[BLYP] cubic Mg2Ge: elastic constant C33 = 102 GPa, elastic constant C44 = 39.2 GPa, elastic constant C66 = 39.2 GPa; vs experimental value: C44 = 47 GPa (single crystal, 298 K, adiabatic)
[vdW-DF3-opt2] calcite (CaCO3): energy of formation = -2.43 eV/atom; vs experimental value: formation enthalpy = -1206.9 kJ/mol (calcite)
[HSE06+D3] perovskite RbMnF3 (remark: of the electrons alone, at long wavelengths): refractive index = 1.51, birefringence = 0.000; vs experimental value: refractive index = 1.483 (powder, at 589 nm, grain immersion)
[HSE06+D3] Na2MnGe2Se6 in No. 140 (remark: D3 may have made this false): spin moment of Mn = 4.38 μB
[RPBE] CaBi2 in No. 63: energy of formation = -0.51 eV/atom
[HSE06+D3] Li2TiGeO5 in No. 129: calculated least direct gap = 6.00 eV
[revTPSS] alpha-GaN: elastic constant C33 = 360 GPa, elastic constant C44 = 83.8 GPa, elastic constant C66 = 99.3 GPa; vs experimental value: C33 = 398 GPa (wurtzite, single crystal, bulk), C44 = 105 GPa (single crystal, 300 K), C66 = 118 GPa (wurtzite, single crystal, GaN substrate)
[rVV10] rock-salt LaTe: elastic constant C33 = 139 GPa, elastic constant C44 = 7.9 GPa, elastic constant C66 = 7.9 GPa
[optB88-vdW] TiBr2 in No. 164 (remark: in its own antiferromagnetic order): net moment = 0.00 μB/atom
[r2SCAN+rVV10] rock-salt TiN in No. 225: lattice constant a = 4.225 Å; vs experimental value: a = 4.23 Å
[AM05] NaCeP2Se6 in P21/c: spin moment of Ce = 0.95 μB
[QSGW] rhombohedral perovskite CsGeI3, structure relaxed with r2SCAN+rVV10: calculated band gap = 1.71 eV; vs experimental value: band gap = 1.6 eV
[BLYP] monoclinic WO3 in No. 14: volume = 14.7 Å³/atom; vs experimental value: volume = 13.24 Å³/atom (diffraction)
[HSE06+D3] thiospinel ZnCr2S4 (remark: D3 may have made this false): lattice constant a = 9.965 Å; vs experimental value: a = 9.9 Å (spinel)
[PBE+U] CsVO3 in No. 57 (remark: it relaxed far from the starting structure): volume = 23.0 Å³/atom; vs experimental value: volume = 19.11 Å³/atom (diffraction)
[vdW-DF3-opt2] tetragonal BaC2 in No. 139: volume = 22.4 Å³/atom
[revPBE] zinc-blende InP: electronic permittivity = 11.8; vs experimental value: electronic permittivity = 9.61 (zincblende, from oscillator fit, infrared reflectance)
[r2SCAN+D4] antifluorite Mg2Sn: static permittivity = 21.6; vs experimental value: static permittivity = 23.75
[r2SCAN+D3] mullite-type Bi2Fe4O9 (remark: D3 may have made this false): calculated least direct gap = 1.62 eV; vs experimental value: Bi2Fe4O9 (Pbam): smallest direct gap = 2.8 eV (film, optical)
[HSEsol] orthorhombic GeS in No. 62 (remark: of the electrons alone, at long wavelengths): refractive index = 3.41, birefringence = 0.160; vs experimental value: refractive index = 3.267 (at 589 nm)
[LAK] rock-salt MgS: elastic constant C33 = 147 GPa, elastic constant C44 = 64.5 GPa, elastic constant C66 = 64.5 GPa
[r2SCAN+rVV10] LiNb3O8 in No. 14: lattice constant a = 7.453 Å, lattice constant b = 5.007 Å, lattice constant c = 15.258 Å, cell angle β = 107.42 degrees; vs experimental value: a = 7.459, b = 5.034, c = 15.27 Å (crystal structure determination, on the paper's own axes)
[HSE06+D3] CaB6 in No. 221: volume = 9.8 Å³/atom; vs experimental value: volume = 10.17 Å³/atom (diffraction)
[r2SCAN0] AlB2-type MgB2 in P6/mmm: elastic constant C33 = 305 GPa, elastic constant C44 = 81.1 GPa, elastic constant C66 = 194 GPa
[HSE06] RbInS2 in No. 15: calculated least direct gap = 3.23 eV
[r2SCAN+rVV10] Nd3Ni13B2 in No. 191 (remark: 4f moments left out): spin moment of Ni = 0.48 μB
[optB88-vdW] corundum-type Mg4Ta2O9: lattice constant a = 5.184 Å, lattice constant c = 14.110 Å; vs experimental value: a = 5.163, c = 14.035 Å (single crystal, single-crystal X-ray diffraction)
[vdW-DF2] Pb4Ga4GeS12 in No. 114: energy of formation = -0.67 eV/atom
[PBE+D3] TiRh3 in No. 221: volume = 13.8 Å³/atom; vs experimental value: volume = 13.96 Å³/atom (diffraction)
[LAK] epsilon-FeSi in No. 198: lattice constant a = 4.507 Å; vs experimental value: a = 4.517 Å (B20)
[vdW-DF-cx] Cs2ZnGe3S8 in No. 14 (remark: it relaxed far from the starting structure): energy of formation = -0.77 eV/atom
[PBE] C15 HfZn2 in Fd-3m: volume = 16.5 Å³/atom; vs experimental value: volume = 16.34 Å³/atom (diffraction)